- CoNiO₃ (R3̄), -4.5% biaxial strain in the (0001) plane, other dimensions held: PBEsol magnetic moment 0.2 Bohr magnetons per atom
- ZnHgS2 (P-4m2): PBEsol+D3(BJ) hole eff. mass (directional harmonic avg.) 0.181 m₀
- ordered Sn₀.₇₅Ge₀.₂₅ (C2/m), -0.75% uniaxial strain along [100]: SevenNet-0 (machine-learned potential) (remark: doubtful: it relaxed to a cell whose proportions differ from the given one's by over 8%) cell volume per atom 26 Å³ per atom
- ordered W₀.₇₅Mo₀.₂₅S₂ (P6̄m2): vdW-DF-cx ΔHf -1.1 eV atom⁻¹
- GeHfO₄ (P3̄m1), P3m1 order with 38% unlike pairs: PBEsol cell volume per atom 25 Å³ per atom; vs experiment: GeHfO4 (I41/a): volume = 10.34 Å³/atom (diffraction)
- Co₃Pt₃Al₂ (Fmmm), no spin: r2SCAN calculated energy gap 0.0 eV
- Hf3Zr3Ti2O16 (C2), +0.5% biaxial strain in the (010) plane: SevenNet-l3i5 (machine-learned potential) strain energy Es 0.508 meV/atom, avg. in-plane stress (+ = tension) 1.383 GPa
- Cu₃Co (Fm3̄m), on the lattice of Cu3Al: WC electronic DOS in a window of about ±0.2 eV centered on the Fermi energy 1.499 states/eV per atom, mean carrier speed at the Fermi energy 1.805 10⁵ m/s, electron spin polarization in an energy window around EF -76.50 %, largest local magnetic moment (spin contribution) 1.583 μB